Computed values

With TM, we obtain for rock salt HgSe an average DOS within approximately ±0.4 eV of the Fermi level of 0.458 states/eV per atom.
Calculations on Na2SrCaSb2 in P-4m2 (1 + 1 superlattice) with DFT-HSE06 yield a ρ of 3.276 g/cc, a mean nearest-neighbour distance of 3.237 Å, a lattice constant a of 5.309 Å, a unit cell dimension c of 7.501 Å, a mean interatomic distance between calcium and its 4 nearest neighbouring atoms of 3.209 Å and a mean interatomic distance between strontium and its 4 nearest neighbouring atoms of 3.293 Å.
Calculations on MgGeSbAs in I212121, orthorhombic (3:3 superlattice) with DFT-r2SCAN yield a conduction-band effective mass of 0.09 mₑ.
With DFT-r2SCAN, we obtain for Ti2Cd in I4/mmm, tetragonal a V/N of 18 Å³ per atom. Experimentally, it has a volume of 18.36 Å³/atom (diffraction).